Calculations on CsW2O6 (Fd-3m) with DFT (PBE) yield a V/N of 15.7 Å³/atom.
With DFT (PBEsol), we obtain for MnGa2O4 (Fd-3m) (remark: not the ground state) a V/N of 10.7 Å³/atom.
With r2SCAN meta-GGA, we obtain for Ga3AlP3As (Cm) (+3% biaxial strain in the (001) plane) (remark: doubtful) an average electron effective mass of 0.22 m0.
Calculations on a sheet of V2GeO2 with optB88-vdW yield a total magnetic moment per atom of 0.62 μB/atom.
Calculations on InAlO3 (P63/mmc) with DFT (PBEsol) yield a V/N of 10.9 Å³/atom.
With MACE-MPA-0 (machine-learned potential), we obtain for 15R-ZnS (R3m) a V/N of 20.2 Å³/atom. In the lab, it shows a volume of 19.85 Å³/atom (15-layer polytype, diffraction).
Calculations on Mo2SSe3 (P-6m2) (-1.5% biaxial strain in the (0001) plane, other dimensions held) with GFN1-xTB (tight binding) (remark: doubtful: it relaxed to a cell whose proportions differ from the given one's by over 8%) yield a calculated band-gap energy of 0.52 eV.
With r2SCAN meta-GGA, we obtain for Zn2Fe2Ta2O9 (C2) a highest spin moment of any atom of 3.650 μB.
With DFT-LDA, we obtain for FePtNi2 (Pmmm) (-1.2% biaxial strain in the (001) plane) an a of 2.551 Å, a b-axis lattice constant of 3.432 Å, a lattice parameter c of 5.238 Å, a theoretical density of 13.34 g/cm3, a ⟨d_NN⟩ of 2.457 Å and a minimum distance from Pt to its nearest neighbors of 2.551 Å.
Calculations on NaCl-type CdTe with DFT-LDA yield a V/N of 26.6 Å³/atom. Measurements on CdTe (F-43m) find a volume of 34.01 Å³/atom (diffraction).
Calculations on hcp Mg (P63/mmc) (-0.8% biaxial strain in the (11-20) plane) with PET-OMAD-S (machine-learned potential) yield a min. optical phonon freq. at Γ (imag. as negative) of 128.3 cm⁻¹.
Calculations on SrMgO2 (R-3m) with DFT-LDA yield a min. optical phonon freq. at Γ (imag. as negative) of 162.9 cm⁻¹, a mean electronic dielectric constant ε_∞ of 3.821, a static refractive index n(0) averaged over directions of 1.955 and an extraordinary minus ordinary refractive index of 0.003.
Calculations on NbNiSi4 (F222) (at 8 GPa) with DFT (PBE) yield a N(E) within ~0.2 eV of E_F of 0.675 states/eV per atom.
Calculations on Ga3AlN4 (Cm) with DFT-LDA (remark: doubtful: it includes the strain energy of another functional's geometry) yield an energy per atom referenced to the Pm-ordered phase with 38% unlike pairs of 0.710 meV atom⁻¹.
With PBE+D3(BJ), we obtain for TiSn2S3Se3 (P3m1) (-0.8% uniaxial strain along [1-100]) an a of 3.641 Å, a lattice parameter c of 17.61 Å, a theoretical density of 5.057 g/cm3 and a mean transverse strain ε_trans of 0.213 %.
Calculations on Ca2Mg4AsBi3 (Cm) (-2.4% uniaxial strain along [001]) with SCAN yield an average electron effective mass of 0.07 m0.